CuO₆Sb₂V (space group P2₁/c, No. 14); PBE+U; largest on-site spin moment 0.000 μ_B
V6Co8Ni8Ge7 (space group Fm-3m); DFT-PBE; largest on-site spin moment 0.290 μ_B
AgEu₆In (space group P-6m2, No. 187); DFT-PBEsol; largest on-site spin moment 7.048 μ_B
Na₂O₃V (space group Cmc2₁, No. 36), constrained to the Na₂SiO₃ lattice; r²SCAN0; largest on-site spin moment 0.996 μ_B
C₆Ni₂₁Pb₂ (space group Fm-3m, No. 225); DFT-PBE; largest on-site spin moment 0.000 μ_B
HfO₆Pb₂V (space group P4mm, No. 99); PBE+U; largest on-site spin moment 1.020 μ_B
CrInO₃ (space group R3c, No. 161), (10-10) biaxial strain, ε_∥ = +2%, ε_⊥ = 0; vdW-DF2; largest on-site spin moment 2.840 μ_B [observed: unstrained CrInO3 (Pnma): ordered moment 2.5 μB (for Cr, 1.5 K, neutron powder diffraction)]
Ba2Mn3As2O2 (space group I-4m2), -3% uniaxial strain along [110]; hybrid DFT (HSE06); largest on-site spin moment 3.914 μ_B
Ni₄O₉Ta₂ (space group P-3c1, No. 165); DFT (r2SCAN); largest on-site spin moment 1.670 μ_B
Ca₃MnO₆Zn (space group R-3c, No. 167); DFT (r2SCAN); largest on-site spin moment 2.830 μ_B [observed: ordered moment 2.43 μB (for Mn, neutron powder diffraction)]
LiMnSnO4 (space group Pmc21), spins alternating (001) planes; revTPSS; largest on-site spin moment 3.661 μ_B
Cs₃Fe₂O₅Rb (space group C2/c, No. 15); DFT (r2SCAN); largest on-site spin moment 3.850 μ_B
GeNi₂Ru (space group Fm-3m, No. 225); AM05 (remark: doubtful); largest on-site spin moment 0.000 μ_B
manganese(II) iodide (space group C2/m, No. 12), ε = +1.6% along [010], all other strain components zero; SCAN; largest on-site spin moment 4.459 μ_B [observed: unstrained MnI2 (CdI2 type, P-3m1): ordered moment 4.6 μB (for Mn, helimagnetic phase)]
Sr5FeCr4O14 (space group P-3m1); PBE+U; largest on-site spin moment 4.160 μ_B
MnS2 (space group Pnnm); DFT (r2SCAN) (remark: not the ground state); largest on-site spin moment 1.123 μ_B [observed: MnS2 (pyrite, Pa-3): ordered moment 5 μB (for Mn)]